{"formula": "Zr8CN2", "sg": "C2/m, no. 12", "xc": "PET-OMAD-S (machine-learned potential)", "atomic volume [Å³/atom]": 17}
{"formula": "Au4In5Sn3", "sg": "I-42m", "xc": "DFT (PBEsol)", "atomic volume [Å³/atom]": 24}
{"formula": "U2Ni3Al", "sg": "P6_3/mmc, no. 194", "xc": "DFT (PBEsol)", "atomic volume [Å³/atom]": 15}
{"formula": "orthorhombic LaGaO3", "sg": "Pnma, no. 62", "experiment": "volume = 11.74 Å³/atom (diffraction)", "xc": "MACE-MPA-0 (machine-learned potential)", "atomic volume [Å³/atom]": 12}